Calculated properties

revTPSS run on HfV3O8 (space group C2/m) finished: DOS near EF (about ±0.4 eV) = 0.469 states/eV per atom, spin polarization P close to the Fermi level = 98.28 %, highest spin moment of any atom = 1.068 μ_B
HSE06 run on stannite-type Cu2CdSnS4, +1% uniaxial deformation along [100], cell otherwise fixed finished: calculated direct gap Eg,dir = 1.205 eV, strain energy = 0.530 meV atom⁻¹, uniaxial tensile stress (negative in compression) = 0.897 GPa [experiment: unstrained Cu2CdSnS4 (tetragonal, I-42m): band gap = 1.39 eV]
r2SCAN run on Pd4Cu3Ge (space group I4/mmm), -1.2% biaxial strain in the (001) plane finished: volume = 13.4 Å3/atom
HISS run on Zn2SnSiO6 (space group R3) (remark: without LO-TO splitting) finished: highest-frequency Γ mode without LO–TO splitting = 821 cm^-1
rVV10 run on 2H-NbS2 finished: volume = 20.2 Å3/atom
r²SCAN+rVV10 run on CsHfSb (space group P4/nmm, tetragonal) (remark: doubtful: it includes the strain energy of another functional's geometry) finished: formation energy from the elements = -0.39 eV/atom
WC run on FeNi (space group Pm-3m, cubic), in the unit cell of FePd finished: DOS near EF (about ±0.2 eV) = 1.803 states/eV per atom, Fermi-surface average of vF = 2.469 10⁵ m/s, spin polarization P close to the Fermi level = -80.15 %, highest spin moment of any atom = 3.009 μ_B [experiment: unstrained FeNi (alloy, Fm-3m): ordered moment = 2.6 μB (for Fe, neutron diffuse scattering)]
HSE06 run on Ca3Sc3Sn2TaO14 (space group P321, trigonal) finished: formation energy from the elements = -2.87 eV/atom
GW (G0W0@HSE06) run on Sr2Ta2O7 (space group C2/m, monoclinic), in the unit cell of Sr2Bi2O7 finished: calculated direct gap Eg,dir = 6.385 eV [experiment: unstrained Sr2Ta2O7 (Cmcm): band gap = 4.6 eV]
HSE06 run on epsilon-Ag3Sn (space group Pmmn, orthorhombic), (100) in-plane biaxial strain of +2% finished: volume = 19.5 Å3/atom [experiment: unstrained Ag3Sn (Pmmn): volume = 18.49 Å³/atom (diffraction)]
r2SCAN run on L12 TiAl3 (space group Pm-3m), -0.75% biaxial strain in the (001) plane finished: ρ_calc = 3.498 g/cm3, ⟨dNN⟩ = 2.775 angstrom, smallest first-neighbour distance of aluminum = 2.775 angstrom, largest Al–ligand distance in the first coordination shell = 2.792 angstrom, ε⊥ (normal to the (001) plane) = 0.459 % [experiment: unstrained TiAl3 (I4/mmm): density = 3.3 g/cm³]
PBEsol run on ordered TiIn0.5Al0.5 (space group P4/mmm, tetragonal) finished: lowest zone-center optical phonon frequency (negative if imaginary) = 116.2 cm^-1